Within rev-vdW-DF2, LaAu2Ge2 (space group I4/mmm) is found to have a unit-cell parameter a of 4.478 angstrom and a c-axis length of 10.471 angstrom. Experiment gives LaAu2Ge2 (I4/mmm) a = 4.422, c = 10.45 Å (ThCr2Si2-type tetragonal, 300 K, powder XRD).

intermetallic YCu2 (space group No. 74) was studied in rVV10, where its unit-cell parameter a equals 4.303 angstrom, its b equals 6.882 angstrom and its c-axis length equals 7.410 angstrom. As measured, it has a = 4.308, b = 6.891, c = 7.303 Å (diffraction, on the paper's own axes).

inverse Heusler Fe2CoSi was studied in B3LYP, where its unit-cell parameter a equals 5.757 angstrom. Experiment gives it a = 5.64 Å (polycrystal, 295 K, powder X-ray diffraction).

Within r2SCAN+rVV10, YCo3B2 (space group P6/mmm) is found to have a unit-cell parameter a of 5.019 angstrom and a c-axis length of 2.935 angstrom. When it is measured, a = 5.051, c = 3.035 Å (diffraction).

rock-salt YbSe (space group Fm-3m) was studied in r²SCAN, where its unit-cell parameter a equals 5.809 angstrom. Experiment gives it a = 5.934 Å.

Cs3As (space group P63cm) was studied in HSE06+D3, where its unit-cell parameter a equals 10.479 angstrom and its c-axis length equals 10.914 angstrom. Experiment gives it a = 10.783, c = 11.147 Å (293 K, diffraction).

cubic BaZrO3 was studied in rev-vdW-DF2, where its unit-cell parameter a equals 4.205 angstrom. As measured, it has a = 4.19 Å.

Within r²SCAN, Bi2I4O13 (space group No. 19) is found to have a unit-cell parameter a of 5.758 angstrom, a b of 12.375 angstrom and a c-axis length of 16.943 angstrom. When it is measured, a = 5.683, b = 12.394, c = 16.849 Å (163 K, diffraction, on the paper's own axes).